Simulation summary

| compound | symmetry | case | observed | functional | remark | result |
|---|---|---|---|---|---|---|
| RuCuAl | P-3m1, No. 164 | - | - | HSE | - | density of states within about 0.2 eV of the Fermi level 0.438 states/eV per atom |
| IrRh5Ni3 | P31m, No. 157 | - | - | DFT-LDA | - | density of states within about 0.2 eV of the Fermi level 1.652 states/eV per atom; spin polarisation near the Fermi level -11.51 % |
| VCrB2 | Amm2, No. 38 | at 10 GPa | - | r2SCAN+rVV10 | - | density of states within about 0.2 eV of the Fermi level 0.497 states/eV per atom; mean Fermi velocity 3.820 10⁵ m/s |
| YAlSi | P4/nmm | - | - | rev-vdW-DF2 | - | density of states within about 0.2 eV of the Fermi level 0.484 states/eV per atom |
| 1T-titanium(IV) telluride | - | shear strain of +4.5% between the [1-100] and [11-20] directions | - | LDA+SOC | - | density of states within about 0.2 eV of the Fermi level 0.533 states/eV per atom; mean Fermi velocity 3.770 10⁵ m/s |
| Ta3Ti2CN4 | P3m1, No. 156 | - | - | SCAN | - | density of states within about 0.2 eV of the Fermi level 0.317 states/eV per atom; spin polarisation near the Fermi level 2.24 %; largest spin moment on one atom 0.675 μB |
| alpha-Sn | Fd-3m | at 2 GPa | - | r²SCAN | - | density of states within about 0.2 eV of the Fermi level 0.019 states/eV per atom |
| Cu2Al | C2/m, No. 12 | - | - | SG4 | - | density of states within about 0.2 eV of the Fermi level 0.253 states/eV per atom |
| CaPdGa2Si | Imm2, No. 44 | - | - | HSE | - | density of states within about 0.2 eV of the Fermi level 0.259 states/eV per atom |
| TaRhPt | Imm2, No. 44 | - | - | r²SCAN | - | density of states within about 0.2 eV of the Fermi level 0.605 states/eV per atom; mean Fermi velocity 4.862 10⁵ m/s; Drude plasma energy (mean over directions) 5.347 eV; resistivity times mean free path, ρλ (mean over directions) 9.717 10⁻¹⁶ Ω m² |
| La2CdSi | Fm-3m, No. 225 | - | - | HSE | - | density of states within about 0.2 eV of the Fermi level 0.514 states/eV per atom; mean Fermi velocity 4.770 10⁵ m/s |
| Mg2Sc2Pt3 | R-3m, No. 166 | - | - | OFR2 | - | density of states within about 0.2 eV of the Fermi level 0.547 states/eV per atom |
| hcp elemental potassium | - | - | K (Im-3m): Young's modulus 3.52 GPa; K (bcc, Im-3m): shear modulus 1.3 GPa | GGA-PBEsol | - | density of states within about 0.2 eV of the Fermi level 0.747 states/eV per atom; mean Fermi velocity 7.897 10⁵ m/s; shear modulus (Hill average) 1.40 GPa; Young's modulus (Hill average) 3.74 GPa; elastic constant C11 6.09 GPa; elastic constant C12 3.65 GPa |
| Zr4CN | I-4m2, No. 119 | in the Ti4CN lattice | - | WC | - | density of states within about 0.2 eV of the Fermi level 0.428 states/eV per atom |
| Zr4N2SbS | P-6m2, No. 187 | - | - | r2SCAN+SOC | doubtful: the average over energy may be far from the value at the Fermi level itself, and can even change the other way | density of states within about 0.2 eV of the Fermi level 0.339 states/eV per atom |
| MgPd2Cd3 | P6/mmm, No. 191 | in the MgPd2Zn3 lattice | - | HSEsol | - | density of states within about 0.2 eV of the Fermi level 0.303 states/eV per atom |
| CoGaGe | F-43m | - | - | HSE | - | density of states within about 0.2 eV of the Fermi level 0.420 states/eV per atom; mean Fermi velocity 9.186 10⁵ m/s |
| Fe3Si | Fm-3m | -2.4% uniaxial strain along [001] | unstrained Fe3Si (Fm-3m): ordered moment 1.2 μB (for Fe) | GGA-PBEsol | - | density of states within about 0.2 eV of the Fermi level 0.927 states/eV per atom; mean Fermi velocity 2.036 10⁵ m/s; spin polarisation near the Fermi level 18.17 %; largest spin moment on one atom 2.471 μB; energy relative to the unstrained cell 3.581 meV/atom; uniaxial stress, positive in tension -4.494 GPa |
| tantalum diphosphide (TaP2) | P6/mmm, No. 191 | - | - | HSEsol | - | density of states within about 0.2 eV of the Fermi level 0.483 states/eV per atom; mean Fermi velocity 7.963 10⁵ m/s |
| InB3Sb2As2 | Amm2 | -4.5% biaxial strain in the (001) plane, other dimensions held | - | r²SCAN | - | density of states within about 0.2 eV of the Fermi level 0.176 states/eV per atom; energy relative to the unstrained cell 52.28 meV/atom; mean in-plane stress, positive in tension -10.64 GPa |
| Ba2ErBiO6 | Fm-3m | - | - | WC | - | density of states within about 0.2 eV of the Fermi level 1.425 states/eV per atom; spin polarisation near the Fermi level -100 %; largest spin moment on one atom 2.855 μB |
| metallic silver (Ag) | - | - | plasma energy 9.01 eV | GGA-PBEsol | - | density of states within about 0.2 eV of the Fermi level 0.263 states/eV per atom; mean Fermi velocity 14.19 10⁵ m/s; Drude plasma energy (mean over directions) 9.192 eV; resistivity times mean free path, ρλ (mean over directions) 8.368 10⁻¹⁶ Ω m² |
| WCu3 | P6_3/mmc, No. 194 | in the WIr3 lattice | - | HSE | - | density of states within about 0.2 eV of the Fermi level 0.545 states/eV per atom |
| Zr2PdAg3In2 | P-4m2, No. 115 | - | - | SCAN+rVV10 | - | density of states within about 0.2 eV of the Fermi level 0.253 states/eV per atom |
| Sr2TiAlO6 | Fm-3m, No. 225 | - | - | OFR2 | - | density of states within about 0.2 eV of the Fermi level 0.438 states/eV per atom |
| Y2RuPdZn | Imm2, No. 44 | in the Y2RuNiZn lattice | - | r2SCAN+rVV10 | - | density of states within about 0.2 eV of the Fermi level 0.527 states/eV per atom |
| 1T-MnSe2 | P-3m1 | +2.25% biaxial strain in the (0001) plane | unstrained MnSe2 (pyrite, Pa-3): ordered moment 5 μB (for Mn) | r2SCAN+rVV10+SOC | - | density of states within about 0.2 eV of the Fermi level 0.279 states/eV per atom; largest spin moment on one atom 3.516 μB; largest orbital moment on one atom, in size 0.023 μB |
| Hf3MoN4 | I4/mmm, No. 139 | - | - | vdW-DF-cx | - | density of states within about 0.2 eV of the Fermi level 0.519 states/eV per atom |
| TiWSi4 | F222, No. 22 | - | - | BEEF-vdW | - | density of states within about 0.2 eV of the Fermi level 0.329 states/eV per atom |
| Zn3Si | P63/mmc | - | - | r2SCAN-L | doubtful: it relaxed to a cell whose proportions differ from the given one's by over 8% | density of states within about 0.2 eV of the Fermi level 0.359 states/eV per atom |
| TiHfNi | Fmmm, No. 69 | - | - | r²SCAN | - | density of states within about 0.2 eV of the Fermi level 1.035 states/eV per atom; Drude plasma energy (mean over directions) 2.576 eV; resistivity times mean free path, ρλ (mean over directions) 16.50 10⁻¹⁶ Ω m² |
| SnGe5C2 | Cmm2, No. 35 | - | - | DFT-LDA | - | density of states within about 0.2 eV of the Fermi level 0.119 states/eV per atom |